DFT results

| Compound | Symmetry | System | lab value | Theory | Result |
|---|---|---|---|---|---|
| ordered Ga0.5Al1.5O3 | No. 146 | +1.5% biaxial strain in the (0001) plane | Ga0.5Al1.5O3 (alloy, R-3c): band gap = 7.88 eV (film, XPS energy-loss onset) | HSE06@PBE | calculated lowest direct bandgap 6.652 eV |
| GaB3P4 | Cm | - | - | PET-MAD-S 1.6 (machine-learned potential) | Debye temperature from elastic wave velocities 780.5 K |